Kr (P6$_3$/mmc, #194)
functional: HSE06+D3
density: 2.503 g/cm³
mean distance to the nearest neighbour: 4.282 Å
lattice constant a: 4.282 Å
lattice constant c: 7.002 Å
shortest distance from Kr to another atom: 4.282 Å
experiment: Kr (P63/mmc): a = 4 Å (film, 26 K); Kr (solid, Fm-3m): density 3.09 g/cm³ (solid, cryogenic)

NiO (Pm-3m)
functional: DFT-r2SCAN
remark: not the ground state
density: 7.151 g/cm³
mean distance to the nearest neighbour: 2.242 Å
lattice constant a: 2.589 Å
mean distance from the Ni site to its 8 nearest neighbours: 2.242 Å
experiment: NiO (bunsenite, Fm-3m): density 6.808 g/cm³